When BaPtGa2 (R-3m) is calculated with PET-OMat-S (machine-learned potential), the volume is 24.8 A^3/atom. In the lab, unstrained BaMn2Sb2 (tetragonal ThCr2Si2-type, I4/mmm) shows an ordered moment of 3.83 μB (single crystal, for Mn, 6 K, single-crystal neutron diffraction). We ran HSE06 on BaMn₂Sb₂ (I4/mmm) (+1% uniaxial deformation along [100]) (remark: not the ground state) and found that its N(E) within ~0.2 eV of EF is 0.132 states/eV per atom, its spin polarization near EF is -22.71 % and its maximum site-projected spin moment is 4.643 Bohr magnetons. We ran r2SCAN on Al4AsS3 (I4/mmm) and found that its volume is 17.3 A^3/atom. We ran SCAN on CdMgZn₂ (I4/mmm) (same cell size and shape as MgAuZn₂) and found that its N(E) within ~0.2 eV of EF is 0.261 states/eV per atom and its ⟨vF⟩ is 12.08 10⁵ m/s. We ran SevenNet-0 (machine-learned potential) on MnSnZn (P4/nmm) (remark: not the ground state) and found that its volume is 18.2 A^3/atom. When GeHfO₈Zr₂ (C2/m) is calculated with r2SCAN, the polycrystalline shear modulus in the Voigt-Reuss-Hill approximation is 109.0 GPa, the Hill Young's modulus EH is 281.1 GPa, the Poisson's ratio (Voigt–Reuss–Hill average) is 0.290, the longitudinal sound speed in the polycrystalline material is 7.495 km/s and the transverse acoustic velocity vT in polycrystalline form is 4.078 km/s. We ran HSE06 on AlBaGaSe₄ (Ama2) and found that its computed bandgap energy is 3.40 eV. We ran WC on LaAu2ZnAl2 (P-3m1) and found that its volume is 19.8 A^3/atom. When IrO₄W (Cmmm) is calculated with HSE06, the N(E) within ~0.2 eV of EF is 0.114 states/eV per atom. We ran HSE06 on L12 InPt₃ (Pm3̄m) (+1.6% equibiaxial strain in (111)) (remark: without LO-TO splitting) and found that its highest Γ-point phonon frequency is 182 1/cm. When Al₃GeLa (I4mm) is calculated with HSE06, the lowest zone-centre optic mode frequency (negative when imaginary) is 105.3 1/cm. When Ge₂Ni₂Y (I4/mmm) is calculated with PET-OMAD-S (machine-learned potential), the volume is 15.6 A^3/atom. We ran PBEsol+DMFT on Ru2Ni (I4/mmm) and found that its maximum long-time d-shell magnetic moment in the paramagnetic phase is 0.155 Bohr magnetons, its largest instantaneous d-shell magnetic moment is 1.587 Bohr magnetons and its quasi-particle mass in units of the bare band mass is 1.417. When Au₂Rb₂Te₄Th (C2/m) is calculated with PBEsol (remark: doubtful), the average electron effective mass is 0.48 m_e. We ran BLYP on Si5Ge (P3m1) (remark: doubtful: it includes the strain energy of another functional's geometry) and found that its ΔHf is 0.03 eV/atom. When Ba2CaO6W (I4/m) is measured, the volume is 14.81 Å³/atom (diffraction). When cubic Ba₂CaO₆W is calculated with r2SCAN, the volume is 14.8 A^3/atom.